Simulation summary

We ran HSE06 hybrid DFT on AgVP₂Se₆ (P1) and found that its calculated lowest direct bandgap is 1.57 eV.
We ran HSE06 hybrid DFT on CuHg₂AlS₄ (I4̄) and found that its calculated lowest direct bandgap is 1.38 eV and its calculated Eg^SOC is 1.37 eV.
When Mg2NF (I41/amd) is calculated with HSE06 hybrid DFT, the calculated lowest direct bandgap is 3.67 eV.
When Sc2TiO5 (C2/m) is calculated with r²SCAN+rVV10, the calculated lowest direct bandgap is 2.87 eV.
When Pb₅TeO₈ (P2₁/c) is calculated with HSE06 hybrid DFT, the calculated lowest direct bandgap is 3.39 eV, the crystallographic density Dx is 8.63 g/cm^3 and the decomposition energy ΔEd (compound minus competing phases) is -19 meV per atom.
When CuAlTeS (Cc) is calculated with HSE06 hybrid DFT, the calculated lowest direct bandgap is 2.51 eV.
We ran HSE06 hybrid DFT on Ba₆BiP₃ (P2₁/m) and found that its calculated lowest direct bandgap is 0.95 eV, its calculated Eg^SOC is 0.77 eV, its crystallographic density Dx is 4.59 g/cm^3 and its decomposition energy ΔEd (compound minus competing phases) is 9 meV per atom.
We ran HSE06 hybrid DFT on Cu₂CdSiTe₂S₂ (C2) and found that its calculated lowest direct bandgap is 1.62 eV.
We ran HSE06 hybrid DFT on AgZnGaSe₃ (Cc) and found that its calculated lowest direct bandgap is 1.45 eV.
We ran HSE06+D3 on Ag₂HgSnTe₂Se₂ (C2) and found that its calculated lowest direct bandgap is 0.50 eV, its calculated Eg^SOC is 0.34 eV, its crystallographic density Dx is 6.72 g/cm^3 and its decomposition energy ΔEd (compound minus competing phases) is 56 meV per atom.
We ran HSE06 hybrid DFT on orthorhombic perovskite NdVO₃ (remark: 4f levels left out) and found that its calculated lowest direct bandgap is 2.81 eV.
We ran HSE06 hybrid DFT on Tl₂Zn₃F₈ (C2/m) and found that its calculated lowest direct bandgap is 5.17 eV.
We ran HSE06 hybrid DFT on zinc titanium nitride (ZnTiN₂) (Pna2₁) and found that its calculated lowest direct bandgap is 3.99 eV.
When Cu₂MgGeSe₄ (I4̄2m) is calculated with HSE06 hybrid DFT, the calculated lowest direct bandgap is 1.28 eV, the crystallographic density Dx is 4.90 g/cm^3 and the decomposition energy ΔEd (compound minus competing phases) is -4 meV per atom.
We ran HSE06 hybrid DFT on β-Ca2SiO4 (P21/c) and found that its calculated lowest direct bandgap is 6.65 eV.
We ran HSE06 hybrid DFT on Ag₂InGaSe₄ (I4̄) and found that its calculated lowest direct bandgap is 1.18 eV and its calculated Eg^SOC is 1.12 eV. As measured, AgGa0.5In0.5Se2 (alloy, I-42d) has a band gap of 1.4 eV (optical transmission edge).
We ran HSE06 hybrid DFT on BaSrZnWO₆ (F4̄3m) and found that its calculated lowest direct bandgap is 4.65 eV, its crystallographic density Dx is 7.29 g/cm^3 and its decomposition energy ΔEd (compound minus competing phases) is 16 meV per atom. Measurements on BaSrZnWO6 (Fm-3m) find a band gap of 3.5 eV (powder, 295 K, diffuse reflectance).
We ran HSE06 hybrid DFT on AlAsS₃ (C2/m) and found that its calculated lowest direct bandgap is 1.91 eV and its calculated Eg^SOC is 1.87 eV.
We ran HSE06 hybrid DFT on BeCN2 (I-4m2) and found that its calculated lowest direct bandgap is 5.46 eV.
When NaTl₃S₂ (Pmc2₁) is calculated with HSE06 hybrid DFT, the calculated lowest direct bandgap is 1.43 eV.
We ran r²SCANh on LuAl₃C₃ (P6₃/mmc) and found that its calculated lowest direct bandgap is 2.03 eV, its calculated Eg^SOC is 0.76 eV, its crystallographic density Dx is 5.74 g/cm^3 and its decomposition energy ΔEd (compound minus competing phases) is -87 meV per atom.
We ran HSE06 hybrid DFT on CuAlGeSe₄ (I4̄) and found that its calculated lowest direct bandgap is 2.13 eV and its calculated Eg^SOC is 1.91 eV. As measured, CuAlGeSe4 (tetragonal) has a band gap of 2.25 eV.
When FeSn₂(CN)₆ (P3̄) is calculated with HSE06 hybrid DFT, the calculated lowest direct bandgap is 4.87 eV and the calculated Eg^SOC is 4.71 eV.
We ran HSE06 hybrid DFT on HgZn₂Te₃ (Cc) and found that its calculated lowest direct bandgap is 1.44 eV.
We ran HSE06 hybrid DFT on In₃GaN₄ (P6₃mc) and found that its calculated lowest direct bandgap is 1.10 eV and its calculated Eg^SOC is 1.10 eV.
We ran HSE06 hybrid DFT on geikielite (MgTiO3) (R-3) and found that its calculated lowest direct bandgap is 5.34 eV. Experimentally, it has a band gap of 3.7 eV (298 K).
When Ag4As2O5 (Pnna) is calculated with HSE06 hybrid DFT, the calculated lowest direct bandgap is 3.44 eV, the crystallographic density Dx is 5.70 g/cm^3 and the decomposition energy ΔEd (compound minus competing phases) is 135 meV per atom.
When Rb₂PdP₂ (Cmcm) is calculated with HSE06 hybrid DFT, the calculated lowest direct bandgap is 2.02 eV and the calculated Eg^SOC is 1.77 eV.
When TiNbSbO₆ (Pna2₁) is calculated with HSE06 hybrid DFT, the calculated lowest direct bandgap is 3.29 eV.
We ran r2SCAN meta-GGA on Cu₂NiF₉ (P321) and found that its calculated lowest direct bandgap is 0.93 eV.
When La3SnO6 (R-3) is calculated with HSE06 hybrid DFT, the calculated lowest direct bandgap is 3.43 eV.
When Tm3O4Cl (Cmcm) is calculated with HSE06 hybrid DFT (remark: 4f levels left out), the calculated lowest direct bandgap is 5.77 eV.